When ordered Hf0.5Ti0.5S2 (P-3m1) (under biaxial strain of -2% in the (0001) plane) is calculated with PBE+D3(BJ), the atomic volume is 19.3 A^3/atom.

When Ti2Y2O3S3 (P-4m2) is calculated with MACE-MPA-0 (machine-learned potential), the atomic volume is 17.8 A^3/atom.

When Pt6FeMn (P4/mmm) (+1.5% [110] uniaxial strain) is calculated with PET-OMat-S (machine-learned potential), the elastic strain energy is 2.028 meV/atom and the uniaxial stress (tension positive) is 2.814 GPa.

When ordered Sn0.125Si0.875 (R3) is calculated with DFT (LDA), the atomic volume is 18.9 A^3/atom.

When AlIn2N3 (P-3m1) (-1.2% [11-20] uniaxial strain) is calculated with DFT-PBEsol, the hole effective mass m_h* harmonically averaged over directions is 0.628 m_e, the elastic strain energy is 1.486 meV/atom and the uniaxial stress (tension positive) is -3.463 GPa.

We ran DFT-r2SCAN on ordered Hf0.5Zr0.5N (C2/m) and found that its atomic volume is 11.8 A^3/atom.

We ran PET-MAD-S 1.6 (machine-learned potential) on AuBiNb2O6 (Pmm2) (-3% biaxial strain in the (100) plane) and found that its elastic strain energy is 10.96 meV/atom and its average in-plane stress (tensile positive) is -4.560 GPa.

In experiments on TiO2 (P42/mnm), the highest zone-centre phonon is 828 cm⁻¹ (300 K, polarised Raman). We ran PET-MAD-S 1.6 (machine-learned potential) on fluorite TiO2 (Fm-3m) (remark: without LO-TO splitting) and found that its highest Γ-point phonon frequency is 589 cm-1.

Experiment gives unstrained Cu3Sr2O4Br2 (I4/mmm) a = 5.489, c = 13.306 Å (diffraction). We ran DFT-PBEsol on Cu3Sr2O4Br2 (I4/mmm) (+1% [001] uniaxial strain) and found that its unit-cell parameter a is 5.444 Å, its lattice parameter c is 13.49 Å, its density is 4.897 g/cm3, its mean nearest-neighbour (NN) spacing is 2.274 Å, its shortest bond length from Sr to its first coordination sphere is 2.606 Å and its distance from strontium to the furthest atom in its first coordination sphere is 2.606 Å.

When Hf2Si4C5 (R-3m) is calculated with DFT (LDA), the DOS near E_F (about ±0.4 eV) is 0.200 states/eV per atom.

We ran DFT-PBE on NiAs-type ScTe (P63/mmc) and found that its DOS near E_F (about ±0.2 eV) is 0.767 states/eV per atom and its Fermi velocity averaged over the Fermi surface is 3.220 10⁵ m/s.

We ran DFT-r2SCAN on InGa2Al2P5 (Cm) (on the lattice of InGa2Al2As5) and found that its mean nearest-neighbour (NN) spacing is 2.464 Å and its mean bond length between the P site and its 4 nearest neighbours is 2.494 Å.